crystal; space group; method; max. dissolved or volatilized atom fraction (O and H not counted, pH 7, E = −0.7 to 0.7 V) [%]; volume of oxygen-bearing solid products relative to the original volume at the maximum Pourbaix decomposition energy (pH 7, −0.7 to 0.7 V); maximum aqueous decomposition free energy ΔG_pbx between −0.7 and 0.7 V at pH 7 [eV atom⁻¹]
TlAgHgTeSe; Cmc21; a Pourbaix diagram (r2SCAN+rVV10, with tabulated energies of ions and oxides); 60; 0.0; 0.39
příbramite (CuSbSe2); Pnma; a Pourbaix diagram (r2SCAN+D4, with tabulated energies of ions and oxides); 75; 0.0; 0.91